First-principles data

monoclinic FeO4 (iron oxide) (space group C2/c, monoclinic) by r²SCAN+D3(BJ) => volume 12.7 Å³/atom
monoclinic Ba2BiTaO6 by PBE => density 7.835 g/cm³, mean distance to the nearest neighbour 2.185 Å, lattice constant a 10.53 Å, lattice constant b 6.093 Å, lattice constant c 6.152 Å, β of the conventional cell 125.2 °
tetragonal NaMnAs (sodium manganese arsenide) (space group P4/nmm, tetragonal), [110], [001] shear strain component = +6.75% by PBE => calculated smallest direct gap 0.507 eV
trigonal ordered W0.25Mo0.75N (space group P3m1, trigonal), -0.8% biaxial strain parallel to (0001) by LDA => density of states within about 0.4 eV of the Fermi level 0.381 states/eV per atom, energy relative to the unstrained cell 3.097 meV/atom, mean in-plane stress, positive in tension -6.500 GPa
hexagonal LiCuS (lithium copper sulfide) (space group P63/mmc, hexagonal), +1% biaxial strain parallel to (0001) by r2SCAN (remark: doubtful) => static permittivity 42.2
monoclinic SnWO5 (tin tungsten oxide) (space group Pm, monoclinic), [001], [010] shear strain component = +3% by PBEsol (remark: doubtful: the cells may differ in a second way, such as a distortion that only some of them made, so their differences needn't come from the stated change) => mean electron mass 0.55 m_e
wurtzite gallium antimonide (space group P63mc, hexagonal), -2% biaxial strain parallel to (10-10) by AM05 => calculated band gap 0.00 eV; vs experiment: GaSb (P63mc): band gap = 0.84 eV (nanostructure, monochromated valence EELS onset)
cubic titania (space group Fd-3m, cubic) by GFN1-xTB (tight binding) => volume 21.2 Å³/atom; vs experiment: TiO2 (P42/mnm): volume = 10.41 Å³/atom (diffraction)
orthorhombic La2AuGe3Si3 (space group Amm2, orthorhombic) by PBEsol => density 6.821 g/cm³, mean distance to the nearest neighbour 2.579 Å, lattice constant a 4.168 Å, lattice constant b 4.053 Å, lattice constant c 22.39 Å, mean distance from the Au site to its 5 nearest neighbours 2.559 Å
trigonal InAl2As3 (indium aluminum arsenide) (space group P3m1, trigonal) by PBE => energy of formation -0.40 eV/atom
trigonal ordered Sn0.25Si0.75 (space group P3m1, trigonal), -0.8% biaxial strain parallel to (0001) by PW91 => volume 24.1 Å³/atom
TaAs (space group I41md), +1% biaxial strain in the (001) plane by PBE (remark: without LO-TO splitting) => top optical phonon 249 cm-1; vs experiment: TaAs (I41md): highest zone-centre phonon = 261 cm⁻¹ (at room temperature, by polarised Raman scattering, on a single crystal)